Relaxed structures from a DFT study of interstitial Ti in HfSiO4 (I41/amd)

They can include metastable forms and reference structures, such as a clean host or a free molecule. Learned potentials proposed many of the starting structures, and made any amorphous part.

A periodic cell (Hf16O64Si16Ti, charge -4), relaxed in DD-RSH-CAM with forces of up to 0.15 eV/Å left:
97
Lattice="6.5812 -6.5812 5.9708 6.5812 6.5812 5.9708 -6.5812 -6.5812 5.9708" pbc="T T T"
Ti 1.681 1.536 1.534
O 1.11 -1.71 2.628
O -1.279 -1.653 2.677
Si -0.048 -1.663 3.714
Hf 3.152 1.613 3.749
O 3.273 -2.845 4.163
O 3.3 -0.438 4.191
O 0.009 -2.859 4.795
O -0.024 -0.468 4.784
Hf 0.192 -4.93 5.245
Si 3.295 -1.65 5.231
O 4.513 -4.936 5.378
O -4.606 -4.96 5.461
O -1.974 -4.867 5.545
O 2.234 -4.948 5.643
O 2.12 1.637 5.758
O 4.651 1.593 5.984
O 4.501 -1.683 6.307
O 2.097 -1.585 6.301
Hf 0.036 -1.662 6.684
Hf 6.581 -1.664 6.712
Hf 6.583 4.909 6.73
Si 3.533 -4.942 6.773
Si 3.316 1.629 6.821
O 0.197 -6.159 7.103
O 6.487 -6.192 7.145
Si -2.199 -4.855 7.141
O 6.525 -3.774 7.084
O 0.293 -3.654 7.116
O 6.682 0.382 7.208
O 6.644 2.844 7.168
O -3.054 -6.11 7.703
O 3.082 -6.196 7.814
Si 5.556 -4.958 7.771
O -3.234 -3.698 7.754
O 3.098 -3.679 7.806
O 3.253 0.414 7.882
O 3.269 2.86 7.864
Hf -3.308 -8.184 8.216
Hf 3.249 -8.223 8.225
Si -0.207 -4.888 8.172
Hf 3.26 -1.663 8.24
Si 6.59 1.626 8.224
O 1.223 -8.267 8.643
O -1.148 -8.114 8.606
O -1.195 -1.714 8.614
O 5.372 -1.677 8.617
O 7.784 -1.705 8.625
O 1.205 -1.588 8.652
O 1.095 -4.928 9.28
O 5.381 1.636 9.256
O 7.797 1.637 9.312
O 5.246 -4.945 9.356
O 7.713 -4.833 9.451
O -1.187 -4.923 9.565
Si 0.012 -8.189 9.691
Hf 3.115 -4.942 9.703
Si -0.005 -1.662 9.701
Si 6.575 -1.653 9.691
Hf 9.883 1.668 9.674
Hf 3.283 1.64 9.8
O 3.281 -9.425 10.142
O 3.237 -2.856 10.144
O 9.887 -2.839 10.123
O 3.337 -0.459 10.139
O 9.862 -0.456 10.096
O 3.24 -7.025 10.166
O -0.027 -9.419 10.726
O -0.054 -0.435 10.727
O 6.615 -0.423 10.733
O 0.048 -7.049 10.832
O 0.02 -2.825 10.816
O 6.532 -2.814 10.783
Hf 0.036 -11.509 10.962
Hf 6.591 -4.922 11.088
Si 3.286 -8.242 11.218
Hf -0.029 -4.947 11.226
Si 3.288 -1.648 11.213
Si 9.868 -1.647 11.191
O 2.068 -4.968 11.605
O 4.476 -4.939 11.625
O 4.511 -1.672 12.245
O 8.66 -1.689 12.249
O 2.054 -1.605 12.236
O 2.083 -8.272 12.292
O 4.509 -8.25 12.266
O 11.069 -1.624 12.27
Si 3.28 -4.96 12.682
Hf 6.577 -1.608 12.677
O 6.58 -6.169 13.045
O 6.587 -3.701 13.036
O 3.28 -6.194 13.729
O 3.206 -3.781 13.753
Si 6.585 -4.931 14.048
Hf 3.295 -8.238 14.206
O 5.373 -4.93 15.093
O 7.775 -4.925 15.123

A periodic cell (Hf16O64Si16Ti), relaxed in DD-RSH-CAM with forces of up to 0.23 eV/Å left:
97
Lattice="6.5812 -6.5812 5.9708 6.5812 6.5812 5.9708 -6.5812 -6.5812 5.9708" pbc="T T T"
O 1.167 -1.605 2.642
O -1.26 -1.718 2.681
Si -0.039 -1.65 3.723
Hf 3.322 1.616 3.685
O 3.287 -2.869 4.18
O 3.324 -0.448 4.162
O 0.029 -2.853 4.796
O -0.036 -0.431 4.792
Hf 0.036 -4.949 5.185
Si 3.291 -1.654 5.236
O -2.037 -4.835 5.522
O 2.071 -4.952 5.647
O 4.453 -4.914 5.61
O 2.061 1.613 5.584
O 4.479 1.633 5.623
O -4.485 -5.036 5.855
O 4.491 -1.65 6.314
O 2.078 -1.643 6.3
Si -3.094 -4.874 6.698
Si 3.278 -4.944 6.718
Hf -0.01 -1.66 6.707
Hf 6.576 -1.647 6.709
Si 3.259 1.627 6.675
Hf 6.502 4.915 6.66
O 0 -6.145 7.122
O -0.01 -3.739 7.127
O 6.48 -3.715 7.132
O 6.585 0.41 7.123
O 6.611 2.811 7.099
O 6.129 -6.114 7.212
Ti -4.948 -6.45 7.438
O -2.869 -6.11 7.719
O 3.275 -6.142 7.799
O -3.199 -3.712 7.793
O 3.287 -3.738 7.792
O 3.269 0.43 7.767
O 3.248 2.825 7.763
Hf 3.279 -8.233 8.189
Si 0 -4.945 8.201
Si 6.374 -4.878 8.226
Hf 3.284 -1.659 8.211
Si 6.593 1.626 8.18
Hf -3.229 -8.248 8.255
O -1.146 -8.258 8.633
O 1.234 -8.234 8.634
O -1.219 -1.657 8.6
O 5.36 -1.667 8.643
O 7.77 -1.669 8.616
O 1.196 -1.647 8.618
O 7.775 -5.051 9.05
O 5.373 1.634 9.225
O 1.206 -4.952 9.273
O -1.178 -4.918 9.309
O 7.78 1.622 9.281
O 5.321 -4.831 9.405
Hf 3.314 1.639 9.636
Si 0.038 -8.255 9.716
Hf 3.242 -4.948 9.733
Si -0.02 -1.661 9.679
Si 6.576 -1.669 9.705
Hf 9.872 1.639 9.701
O 3.239 -9.466 10.121
O 3.286 -7.035 10.122
O 3.25 -2.854 10.121
O 9.822 -2.873 10.101
O 9.843 -0.458 10.11
O 3.313 -0.431 10.127
O -0.017 -2.876 10.734
O -0.063 -0.456 10.75
O 0.034 -9.458 10.792
O 0.011 -7.041 10.779
O 6.62 -2.886 10.77
O 6.57 -0.455 10.768
Hf -0.038 -11.559 11.246
Si 3.28 -8.248 11.185
Hf -0.01 -4.946 11.19
Si 3.315 -1.651 11.192
Si 9.816 -1.669 11.177
Hf 6.541 -4.944 11.261
O 2.078 -4.958 11.609
O 4.484 -4.946 11.666
O 4.497 -8.246 12.244
O 4.533 -1.715 12.239
O 2.086 -8.249 12.275
O 10.998 -1.675 12.259
O 2.108 -1.614 12.271
O 8.619 -1.65 12.257
Si 3.263 -4.953 12.71
Hf 6.577 -1.653 12.703
O 6.589 -6.153 13.123
O 6.608 -3.758 13.129
O 3.27 -6.168 13.767
O 3.248 -3.766 13.79
Hf 3.279 -8.223 14.177
Si 6.597 -4.957 14.217
O 5.376 -4.953 15.266
O 7.797 -4.974 15.305

A periodic cell (Hf16O64Si16Ti, net moment 2 μB), relaxed in DD-RSH-CAM with forces of up to 0.13 eV/Å left:
97
Lattice="6.5812 -6.5812 5.9708 6.5812 6.5812 5.9708 -6.5812 -6.5812 5.9708" pbc="T T T"
O 1.171 -1.67 2.648
O -1.251 -1.716 2.679
Si -0.026 -1.666 3.726
Hf 3.339 1.64 3.726
O 3.288 -2.876 4.191
O 3.298 -0.44 4.159
O 0.014 -2.86 4.811
O -0.025 -0.44 4.786
Hf 0.025 -4.949 5.205
Si 3.283 -1.646 5.23
O 2.069 -4.956 5.646
O 4.458 -4.922 5.606
O -2.045 -4.839 5.553
O 2.068 1.627 5.599
O 4.481 1.636 5.635
O -4.478 -5.001 5.788
O 2.076 -1.641 6.304
O 4.488 -1.637 6.306
Si 3.278 -4.943 6.711
Si -3.135 -4.846 6.707
Hf -0.009 -1.66 6.713
Hf 6.577 -1.644 6.706
Si 3.263 1.633 6.694
Hf 6.479 4.844 6.686
O -0.006 -6.139 7.123
O -0.008 -3.734 7.141
O 6.5 -3.7 7.117
O 6.582 0.404 7.13
O 6.59 2.784 7.103
O 6.201 -6.099 7.175
Ti -4.936 -6.495 7.42
O -2.942 -6.073 7.76
O 3.288 -6.139 7.796
O -3.219 -3.685 7.8
O 3.288 -3.736 7.779
O 3.267 0.434 7.777
O 3.254 2.831 7.778
Hf -3.214 -8.305 8.239
Hf 3.28 -8.23 8.199
Si 0.001 -4.944 8.207
Si 6.42 -4.861 8.211
Hf 3.283 -1.658 8.207
Si 6.581 1.609 8.196
O -1.128 -8.234 8.621
O 1.247 -8.229 8.636
O 5.361 -1.663 8.636
O 7.771 -1.663 8.62
O -1.215 -1.64 8.615
O 1.197 -1.645 8.627
O 7.781 -5.039 9.094
O 5.366 1.625 9.246
O 1.209 -4.953 9.275
O -1.179 -4.924 9.314
O 7.773 1.615 9.286
O 5.338 -4.835 9.372
Si 0.044 -8.24 9.706
Hf 3.256 -4.948 9.714
Si 6.573 -1.665 9.702
Si -0.015 -1.649 9.695
Hf 3.3 1.635 9.669
Hf 9.859 1.641 9.698
O 3.248 -9.459 10.125
O 3.296 -7.034 10.12
O 3.269 -2.863 10.102
O 9.83 -2.865 10.118
O 9.841 -0.452 10.115
O 3.303 -0.44 10.127
O -0.033 -2.875 10.743
O 0.024 -9.447 10.776
O 0.017 -7.035 10.78
O 6.615 -2.882 10.766
O 6.563 -0.456 10.77
O -0.039 -0.447 10.772
Hf -0.054 -11.525 11.203
Si 3.284 -8.243 11.188
Hf 0 -4.951 11.187
Hf 6.551 -4.948 11.232
Si 3.302 -1.668 11.184
Si 9.812 -1.657 11.185
O 2.081 -4.965 11.603
O 4.487 -4.957 11.644
O 2.082 -1.676 12.236
O 4.519 -1.71 12.236
O 2.084 -8.241 12.269
O 4.498 -8.24 12.251
O 10.996 -1.667 12.266
O 8.616 -1.643 12.261
Si 3.272 -4.972 12.696
Hf 6.57 -1.647 12.7
O 6.586 -6.149 13.113
O 6.599 -3.752 13.115
O 3.275 -6.181 13.757
O 3.258 -3.803 13.788
Hf 3.279 -8.219 14.183
Si 6.59 -4.95 14.199
O 7.785 -4.962 15.29
O 5.375 -4.948 15.26

A periodic cell (Hf16O64Si16Ti, charge -4, net moment 2 μB), relaxed in DD-RSH-CAM with forces of up to 0.14 eV/Å left:
97
Lattice="6.5812 -6.5812 5.9708 6.5812 6.5812 5.9708 -6.5812 -6.5812 5.9708" pbc="T T T"
Ti 1.654 1.644 1.528
O 1.127 -1.639 2.625
O -1.262 -1.64 2.668
Si -0.034 -1.648 3.711
Hf 3.141 1.624 3.738
O 3.279 -2.853 4.173
O 3.287 -0.438 4.189
O 0.024 -2.859 4.78
O -0.034 -0.468 4.795
Hf 0.186 -4.937 5.245
Si 3.291 -1.645 5.23
O 4.51 -4.944 5.38
O -4.609 -4.933 5.46
O -1.98 -4.909 5.556
O 2.228 -4.947 5.644
O 2.123 1.638 5.759
O 4.665 1.617 6.006
O 4.498 -1.664 6.308
O 2.092 -1.595 6.301
Hf 0.032 -1.668 6.686
Hf 6.577 -1.651 6.707
Hf 6.59 4.926 6.728
Si 3.524 -4.943 6.774
Si 3.318 1.634 6.821
O 0.218 -6.173 7.1
O 6.5 -6.15 7.114
Si -2.225 -4.91 7.149
O 0.234 -3.674 7.114
O 6.491 -3.736 7.093
O 6.685 0.392 7.209
O 6.664 2.863 7.186
O -3.185 -6.1 7.721
O -3.198 -3.686 7.737
O 3.079 -6.197 7.815
Si 5.548 -4.945 7.767
O 3.09 -3.677 7.803
O 3.252 0.416 7.881
O 3.265 2.861 7.87
Hf -3.279 -8.22 8.222
Hf 3.261 -8.225 8.223
Si -0.222 -4.924 8.177
Hf 3.263 -1.66 8.234
Si 6.592 1.636 8.227
O -1.125 -8.116 8.601
O -1.194 -1.716 8.617
O 5.37 -1.665 8.62
O 7.786 -1.708 8.621
O 1.206 -1.599 8.645
O 1.242 -8.273 8.65
O 1.089 -4.937 9.276
O 5.384 1.643 9.263
O 7.801 1.633 9.314
O 5.242 -4.944 9.353
O 7.701 -4.893 9.452
O -1.191 -4.928 9.575
Si 0.027 -8.193 9.692
Hf 3.109 -4.947 9.698
Si -0.001 -1.669 9.699
Si 6.578 -1.656 9.688
Hf 9.887 1.66 9.677
Hf 3.278 1.642 9.8
O 3.304 -9.426 10.145
O 3.242 -2.857 10.14
O 9.889 -2.846 10.123
O 3.325 -0.458 10.138
O 9.862 -0.463 10.095
O 3.251 -7.027 10.162
O -0.022 -9.421 10.727
O -0.045 -0.439 10.722
O 6.62 -0.43 10.733
O 0.055 -7.047 10.83
O 0.027 -2.829 10.816
O 6.542 -2.822 10.776
Hf 0.029 -11.515 10.966
Hf 6.588 -4.931 11.094
Si 3.292 -8.241 11.218
Hf -0.028 -4.938 11.233
Si 9.871 -1.652 11.191
Si 3.288 -1.648 11.211
O 2.074 -4.974 11.603
O 4.479 -4.945 11.624
O 4.516 -1.661 12.241
O 8.663 -1.697 12.248
O 2.057 -1.612 12.237
O 2.084 -8.274 12.286
O 4.513 -8.238 12.265
O 11.074 -1.622 12.268
Si 3.285 -4.973 12.681
Hf 6.589 -1.616 12.676
O 6.574 -6.174 13.048
O 6.586 -3.707 13.037
O 3.279 -6.207 13.726
O 3.221 -3.801 13.756
Si 6.583 -4.935 14.05
Hf 3.304 -8.242 14.201
O 5.372 -4.935 15.096
O 7.772 -4.932 15.124

A periodic cell (Hf16O64Si16Ti, charge -3, net moment 3 μB), relaxed in DD-RSH-CAM with forces of up to 0.15 eV/Å left:
97
Lattice="6.5812 -6.5812 5.9708 6.5812 6.5812 5.9708 -6.5812 -6.5812 5.9708" pbc="T T T"
O 1.126 -1.653 2.618
O -1.259 -1.63 2.664
Si -0.032 -1.652 3.708
Hf 3.279 1.615 3.976
O 3.267 -2.854 4.166
O 3.336 -0.436 4.252
O 0.015 -2.86 4.782
O -0.019 -0.465 4.786
Hf 0.173 -4.943 5.235
Si 3.296 -1.677 5.252
O 4.5 -4.944 5.371
O -4.636 -4.936 5.452
O -2.014 -4.93 5.583
O 2.217 -4.943 5.633
O 2.094 1.637 5.793
O 4.504 1.639 5.808
O 4.499 -1.713 6.328
O 2.09 -1.604 6.311
Hf 0.028 -1.667 6.683
Hf 6.576 -1.656 6.706
Hf 6.588 4.937 6.724
Si 3.508 -4.941 6.764
Si 3.291 1.639 6.856
O 0.227 -6.174 7.096
O 6.509 -6.136 7.096
O 0.242 -3.675 7.107
O 6.496 -3.732 7.099
Si -2.242 -4.901 7.183
O 6.595 0.416 7.172
O 6.581 2.846 7.156
Si 5.541 -4.942 7.74
O 3.076 -6.187 7.82
O -3.21 -3.689 7.801
O 3.08 -3.688 7.817
O -3.209 -6.052 7.851
O 3.304 0.411 7.873
O 3.303 2.864 7.876
Si -0.208 -4.926 8.15
Hf -3.277 -8.22 8.225
Hf 3.262 -8.212 8.232
Hf 3.26 -1.67 8.245
Si 6.566 1.639 8.227
O -1.122 -8.13 8.597
O -1.199 -1.711 8.617
O 5.371 -1.665 8.625
O 7.787 -1.688 8.609
O 1.201 -1.603 8.641
O 1.244 -8.275 8.651
O 1.078 -4.934 9.29
O 5.311 -4.94 9.336
O 5.379 1.641 9.29
O 7.79 1.63 9.287
O -1.199 -4.934 9.547
O 7.92 -4.931 9.464
Si 0.027 -8.198 9.691
Hf 3.127 -4.948 9.692
Si -0.004 -1.669 9.696
Si 6.584 -1.657 9.685
Hf 9.875 1.661 9.658
Hf 3.27 1.644 9.822
O 3.305 -9.426 10.148
O 3.252 -2.861 10.149
O 3.303 -0.459 10.13
O 9.855 -0.463 10.088
O 3.252 -7.024 10.162
O 9.909 -2.853 10.17
O -0.028 -9.422 10.731
O -0.043 -0.443 10.722
O 6.621 -0.437 10.736
O 0.035 -7.042 10.825
O 0.015 -2.837 10.808
O 6.571 -2.843 10.752
Hf 0.009 -11.521 10.928
Hf 6.605 -4.939 11.069
Si 3.289 -8.241 11.219
Hf -0.007 -4.938 11.22
Si 3.287 -1.641 11.213
Si 9.875 -1.63 11.206
O 2.069 -4.966 11.599
O 4.481 -4.956 11.592
O 2.058 -1.608 12.243
O 4.519 -1.625 12.236
O 2.08 -8.272 12.285
O 4.506 -8.244 12.273
O 8.669 -1.69 12.261
O 11.078 -1.59 12.277
Si 3.295 -4.972 12.665
Hf 6.593 -1.621 12.675
O 6.569 -6.169 13.017
O 6.573 -3.713 13.012
Ti 1.652 -11.496 13.431
O 3.278 -6.203 13.714
O 3.241 -3.801 13.738
Si 6.58 -4.937 14.028
Hf 3.302 -8.235 14.201
O 5.374 -4.944 15.084
O 7.775 -4.938 15.097

A periodic cell (Hf16O64Si16Ti, charge +1, net moment 3 μB), relaxed in DD-RSH-CAM with forces of up to 0.12 eV/Å left:
97
Lattice="6.5812 -6.5812 5.9708 6.5812 6.5812 5.9708 -6.5812 -6.5812 5.9708" pbc="T T T"
Ti 1.637 0.079 1.488
O -1.237 -1.719 2.658
O 1.184 -1.648 2.653
Si -0.03 -1.66 3.73
Hf 3.339 1.65 3.736
O 3.303 -0.455 4.128
O 3.305 -2.871 4.168
O 0.012 -2.858 4.805
O -0.034 -0.435 4.784
Hf 0.019 -4.944 5.2
Si 3.285 -1.644 5.226
O -2.059 -4.833 5.547
O 2.072 -4.954 5.643
O 4.459 -4.93 5.609
O 2.075 1.623 5.591
O 4.484 1.637 5.632
O -4.51 -5.029 5.832
O 2.074 -1.646 6.292
O 4.489 -1.636 6.299
Si 3.276 -4.945 6.717
Si -3.142 -4.844 6.703
Hf -0.01 -1.656 6.713
Hf 6.575 -1.636 6.711
Si 3.264 1.63 6.693
Hf 6.463 4.821 6.665
O -0.017 -6.145 7.123
O -0.012 -3.737 7.134
O 6.485 -3.696 7.11
O 6.585 0.414 7.122
O 6.588 2.8 7.106
O 6.251 -6.097 7.178
O -2.976 -6.098 7.741
O 3.293 -6.145 7.795
O -3.21 -3.696 7.809
O 3.287 -3.737 7.785
O 3.266 0.433 7.778
O 3.255 2.833 7.773
Hf 3.272 -8.234 8.209
Si -0.001 -4.945 8.202
Si 6.417 -4.844 8.216
Hf 3.285 -1.656 8.205
Si 6.582 1.612 8.195
Hf -3.187 -8.342 8.254
O -1.158 -8.262 8.629
O 1.225 -8.224 8.624
O 5.362 -1.66 8.634
O 7.774 -1.661 8.619
O -1.214 -1.636 8.621
O 1.2 -1.646 8.627
O 7.786 -5.029 9.086
O 5.366 1.627 9.242
O 1.203 -4.953 9.276
O -1.184 -4.93 9.309
O 7.777 1.626 9.281
O 5.335 -4.832 9.372
Si 0.036 -8.244 9.706
Hf 3.256 -4.945 9.719
Si 6.574 -1.662 9.7
Si -0.01 -1.644 9.693
Hf 3.303 1.633 9.654
Hf 9.855 1.617 9.705
O 3.241 -9.459 10.123
O 3.293 -7.035 10.117
O 3.264 -2.858 10.114
O 9.835 -2.868 10.117
O 9.849 -0.455 10.118
O 3.309 -0.434 10.135
O 0.021 -9.449 10.773
O 0.008 -7.036 10.771
O -0.03 -2.871 10.751
O 6.616 -2.878 10.767
O -0.028 -0.455 10.791
O 6.564 -0.454 10.773
Hf -0.064 -11.512 11.182
Si 3.282 -8.243 11.189
Hf 0.001 -4.965 11.184
Hf 6.552 -4.949 11.237
Si 3.305 -1.661 11.189
Si 9.82 -1.662 11.184
O 2.079 -4.955 11.609
O 4.49 -4.954 11.648
O 2.082 -8.242 12.271
O 4.494 -8.241 12.255
O 4.512 -1.719 12.26
O 11.014 -1.681 12.262
O 2.092 -1.649 12.265
O 8.632 -1.642 12.266
Si 3.275 -4.97 12.695
Hf 6.584 -1.653 12.682
O 6.591 -6.149 13.112
O 6.602 -3.748 13.116
O 3.271 -6.168 13.767
O 3.268 -3.781 13.783
Hf 3.282 -8.217 14.177
Si 6.593 -4.951 14.196
O 7.782 -4.958 15.299
O 5.373 -4.944 15.257

A periodic cell (Hf16O64Si16Ti, charge +1, net moment 3 μB), relaxed in HSE06 with forces of up to 0.11 eV/Å left:
97
Lattice="6.5812 -6.5812 5.9708 6.5812 6.5812 5.9708 -6.5812 -6.5812 5.9708" pbc="T T T"
Ti 1.637 0.088 1.488
O -1.242 -1.722 2.658
O 1.194 -1.651 2.655
Si -0.031 -1.662 3.732
Hf 3.335 1.648 3.731
O 3.302 -0.446 4.123
O 3.303 -2.877 4.165
O 0.016 -2.867 4.808
O -0.031 -0.427 4.786
Hf 0.023 -4.947 5.199
Si 3.285 -1.643 5.224
O -2.05 -4.833 5.539
O 2.068 -4.953 5.64
O 4.467 -4.929 5.609
O 2.066 1.621 5.587
O 4.49 1.635 5.63
O -4.515 -5.027 5.822
O 2.067 -1.644 6.292
O 4.496 -1.634 6.299
Si 3.277 -4.945 6.718
Si -3.138 -4.843 6.699
Hf -0.009 -1.657 6.715
Hf 6.576 -1.635 6.71
Si 3.262 1.631 6.692
Hf 6.463 4.824 6.666
O -0.016 -6.152 7.12
O -0.01 -3.731 7.131
O 6.485 -3.692 7.11
O 6.585 0.408 7.12
O 6.591 2.808 7.105
O 6.227 -6.111 7.184
O -2.953 -6.111 7.734
O 3.292 -6.152 7.799
O -3.21 -3.692 7.809
O 3.286 -3.731 7.788
O 3.263 0.425 7.778
O 3.252 2.84 7.774
Hf 3.273 -8.234 8.206
Si -0.002 -4.945 8.201
Si 6.413 -4.843 8.22
Hf 3.284 -1.657 8.204
Si 6.585 1.613 8.195
Hf -3.188 -8.339 8.253
O -1.162 -8.261 8.627
O 1.232 -8.223 8.622
O 5.355 -1.659 8.632
O 7.781 -1.663 8.617
O -1.221 -1.635 8.62
O 1.208 -1.644 8.627
O 7.79 -5.026 9.096
O 5.362 1.627 9.243
O 1.208 -4.953 9.278
O -1.192 -4.929 9.31
O 7.787 1.627 9.283
O 5.326 -4.832 9.38
Si 0.038 -8.243 9.707
Hf 3.252 -4.947 9.721
Si 6.574 -1.663 9.7
Si -0.01 -1.643 9.695
Hf 3.304 1.633 9.652
Hf 9.859 1.62 9.705
O 3.237 -9.467 10.121
O 3.295 -7.029 10.115
O 3.259 -2.867 10.111
O 9.832 -2.875 10.114
O 3.307 -0.427 10.133
O 9.849 -0.447 10.116
O 0.025 -9.456 10.776
O 0.008 -7.028 10.773
O -0.028 -2.877 10.754
O 6.62 -2.886 10.769
O -0.027 -0.446 10.796
O 6.561 -0.448 10.775
Hf -0.06 -11.514 11.187
Si 3.282 -8.244 11.189
Hf -0.002 -4.962 11.184
Hf 6.551 -4.949 11.238
Si 3.306 -1.662 11.187
Si 9.818 -1.662 11.183
O 2.069 -4.954 11.607
O 4.494 -4.955 11.647
O 2.075 -8.244 12.273
O 4.502 -8.24 12.257
O 2.082 -1.651 12.264
O 4.518 -1.722 12.261
O 11.018 -1.68 12.263
O 8.625 -1.642 12.268
Si 3.271 -4.969 12.695
Hf 6.583 -1.653 12.685
O 6.593 -6.156 13.112
O 6.604 -3.741 13.116
O 3.271 -6.173 13.77
O 3.265 -3.773 13.784
Hf 3.281 -8.217 14.178
Si 6.594 -4.95 14.198
O 7.791 -4.96 15.303
O 5.367 -4.946 15.259

A periodic cell (Hf16O64Si16Ti, charge -4), relaxed in HSE06 with forces of up to 0.21 eV/Å left:
97
Lattice="6.5812 -6.5812 5.9708 6.5812 6.5812 5.9708 -6.5812 -6.5812 5.9708" pbc="T T T"
Ti 1.719 1.363 1.572
O 1.113 -1.839 2.657
O -1.292 -1.669 2.68
Si -0.063 -1.689 3.726
Hf 3.122 1.589 3.72
O 3.273 -2.841 4.143
O 3.317 -0.433 4.185
O -0.024 -2.874 4.824
O -0.019 -0.461 4.771
Hf 0.204 -4.931 5.248
Si 3.304 -1.656 5.227
O 4.529 -4.936 5.388
O -4.546 -4.993 5.5
O -1.958 -4.843 5.515
O 2.237 -4.939 5.637
O 2.097 1.624 5.727
O 4.618 1.614 5.921
O 4.512 -1.702 6.309
O 2.094 -1.569 6.29
Hf 0.04 -1.652 6.691
Hf 6.591 -1.68 6.712
Hf 6.581 4.911 6.73
Si 3.546 -4.927 6.777
Si 3.3 1.634 6.798
O 0.186 -6.149 7.118
Si -2.17 -4.788 7.116
O 6.587 -3.799 7.086
O 0.366 -3.626 7.131
O 6.637 2.837 7.145
O 6.44 -6.221 7.18
O 6.667 0.37 7.19
O -2.905 -6.124 7.677
O -3.286 -3.709 7.745
O 3.08 -6.193 7.809
Si 5.56 -4.938 7.79
O 3.077 -3.666 7.804
O 3.244 2.866 7.848
O 3.261 0.41 7.86
Hf 3.238 -8.221 8.217
Hf -3.386 -8.077 8.201
Si -0.2 -4.851 8.167
Hf 3.263 -1.659 8.232
Si 6.589 1.623 8.213
O 1.196 -8.261 8.636
O -1.212 -8.144 8.615
O -1.202 -1.706 8.614
O 5.37 -1.692 8.612
O 7.789 -1.692 8.628
O 1.215 -1.562 8.656
O 5.362 1.639 9.231
O 1.094 -4.918 9.293
O 7.8 1.631 9.308
O 5.243 -4.94 9.38
O 7.701 -4.796 9.428
O -1.21 -4.938 9.542
Si -0.024 -8.199 9.689
Hf 3.111 -4.943 9.707
Si -0.004 -1.654 9.705
Si 6.573 -1.65 9.697
Hf 9.895 1.674 9.675
Hf 3.289 1.642 9.79
O 3.267 -9.426 10.136
O 3.258 -2.87 10.131
O 9.878 -2.856 10.113
O 3.344 -0.458 10.129
O 9.865 -0.455 10.092
O 3.242 -7.013 10.161
O -0.023 -9.433 10.737
O 6.6 -0.411 10.739
O 0.027 -7.047 10.827
O 0.014 -2.836 10.806
O 6.526 -2.814 10.797
O -0.04 -0.434 10.755
Hf 0.084 -11.517 11.026
Hf 6.593 -4.914 11.096
Si 3.284 -8.237 11.216
Hf -0.038 -4.946 11.217
Si 3.304 -1.659 11.201
Si 9.864 -1.656 11.187
O 2.066 -4.952 11.609
O 4.492 -4.924 11.647
O 4.518 -1.669 12.25
O 8.645 -1.685 12.248
O 2.065 -1.648 12.231
O 2.076 -8.255 12.294
O 4.511 -8.246 12.274
O 11.068 -1.633 12.273
Si 3.28 -4.92 12.695
Hf 6.566 -1.603 12.688
O 6.589 -6.165 13.047
O 6.598 -3.691 13.052
O 3.269 -6.168 13.742
O 3.209 -3.712 13.755
Si 6.59 -4.928 14.07
Hf 3.289 -8.233 14.204
O 5.366 -4.934 15.105
O 7.788 -4.933 15.152

A periodic cell (Hf16O64Si16Ti, charge -3, net moment 1 μB), relaxed in HSE06 with forces of up to 0.17 eV/Å left:
97
Lattice="6.5812 -6.5812 5.9708 6.5812 6.5812 5.9708 -6.5812 -6.5812 5.9708" pbc="T T T"
O 1.134 -1.682 2.624
O -1.269 -1.633 2.665
Si -0.036 -1.66 3.712
Hf 3.266 1.618 3.947
O 3.263 -2.855 4.145
O 3.33 -0.435 4.23
O 0.005 -2.871 4.79
O -0.017 -0.46 4.787
Hf 0.178 -4.941 5.238
Si 3.295 -1.677 5.244
O 4.513 -4.941 5.378
O -4.603 -4.947 5.474
O -2.003 -4.936 5.567
O 2.215 -4.944 5.626
O 2.076 1.637 5.779
O 4.508 1.639 5.793
O 4.504 -1.72 6.323
O 2.086 -1.594 6.307
Hf 0.03 -1.667 6.686
Hf 6.576 -1.66 6.705
Hf 6.586 4.93 6.726
Si 3.508 -4.942 6.765
Si 3.287 1.638 6.841
O 0.24 -6.179 7.101
O 6.51 -6.157 7.118
O 0.272 -3.665 7.111
O 6.514 -3.736 7.112
Si -2.22 -4.89 7.174
O 6.597 0.406 7.17
O 6.58 2.85 7.151
Ti -4.921 -4.956 7.464
O 3.062 -6.193 7.818
Si 5.539 -4.947 7.751
O -3.219 -3.686 7.778
O 3.074 -3.683 7.815
O -3.17 -6.064 7.854
O 3.305 0.405 7.864
O 3.3 2.87 7.865
Hf -3.303 -8.197 8.219
Hf 3.255 -8.212 8.23
Si -0.195 -4.918 8.152
Hf 3.263 -1.671 8.239
Si 6.567 1.636 8.226
O 1.23 -8.282 8.648
O -1.162 -8.124 8.596
O -1.206 -1.715 8.614
O 5.363 -1.668 8.622
O 7.792 -1.687 8.611
O 1.209 -1.592 8.643
O 1.089 -4.933 9.298
O 5.372 1.641 9.288
O 7.799 1.63 9.287
O 5.303 -4.944 9.354
O 7.892 -4.933 9.446
O -1.206 -4.93 9.54
Si 0.005 -8.197 9.69
Hf 3.126 -4.944 9.695
Si -0.004 -1.669 9.698
Si 6.58 -1.657 9.686
Hf 9.88 1.661 9.661
Hf 3.282 1.64 9.812
O 3.302 -9.434 10.144
O 3.26 -2.869 10.145
O 3.309 -0.454 10.126
O 9.854 -0.454 10.085
O 3.251 -7.014 10.157
O 9.907 -2.859 10.158
O -0.036 -9.429 10.735
O -0.044 -0.438 10.733
O 6.618 -0.43 10.741
O 0.026 -7.035 10.825
O 0.015 -2.844 10.813
O 6.566 -2.85 10.758
Hf 0.03 -11.52 10.954
Hf 6.595 -4.941 11.081
Si 3.29 -8.238 11.216
Hf -0.009 -4.941 11.219
Si 3.292 -1.643 11.209
Si 9.874 -1.631 11.202
O 2.062 -4.958 11.604
O 4.49 -4.945 11.6
O 2.059 -1.614 12.246
O 4.521 -1.623 12.249
O 2.073 -8.265 12.283
O 4.514 -8.239 12.272
O 8.661 -1.698 12.259
O 11.083 -1.589 12.278
Si 3.295 -4.953 12.672
Hf 6.59 -1.618 12.678
O 6.571 -6.171 13.027
O 6.574 -3.704 13.024
O 3.278 -6.193 13.721
O 3.236 -3.763 13.742
Si 6.585 -4.935 14.044
Hf 3.298 -8.23 14.195
O 5.369 -4.942 15.096
O 7.795 -4.936 15.111
